formula, symmetry, experiment, theory, modulus of rigidity (G) [GPa], Young's modulus E [GPa], Poisson's ratio (μ), crystallographic density D_x [g/cm^3], inverse volume compressibility [GPa], A^U
C₁₈H₁₈N₄O₈S₂Zn, "P1̄, #2", -, r2SCAN+rVV10, 10.8, 28.6, 0.32, 1.89, 19.9, 6.2
La₂AuTe (lanthanum gold telluride), "Cmcm, #63", -, r2SCAN+rVV10, 22.7, 61.1, 0.34, 8.15, 64.6, 2.1
Ni2PdTe4, Fd-3m, -, r2SCAN, 23.9, 65.3, 0.37, 7.58, 81.3, 0.10
Ti4As3, I-43d, -, r2SCAN, 77.4, 196, 0.27, 6.15, 141, 0.26
Y4GeAsSe2, P2/m, -, r2SCAN, 52.0, 127, 0.22, 5.55, 76.6, 0.50
calcium acetylide-III, "C2/m, #12", "density = 2.17 g/cm³ (III, X-ray density); CaC2 (CaC2-I, tetragonal, I4/mmm): bulk modulus = 62 GPa (powder, in situ high-pressure XRD)", r2SCAN, 15.3, 42.3, 0.38, 2.20, 58.8, 24
C15 YIr2, Fd-3m, -, r2SCAN, 91.7, 241, 0.31, 14.7, 214, 0.21
intermetallic La₂Ir₅Ga₄, "Fmmm, #69", -, r2SCAN, 59.5, 158, 0.33, 12.2, 149, 0.21
C12H8FeN4S2, C2/c, -, r2SCAN+rVV10, 12.8, 33.0, 0.29, 1.79, 12.6, 23
AuOCl, R-3, -, r2SCAN, 19.1, 51.4, 0.34, 7.08, 53.7, 2.0
Ti5Al3, Cmmm, -, r2SCAN, 64.9, 162, 0.25, 4.06, 107, 1.8
MgHf2Ni2, P4/mbm, -, r2SCAN, 50.9, 135, 0.32, 9.94, 126, 0.33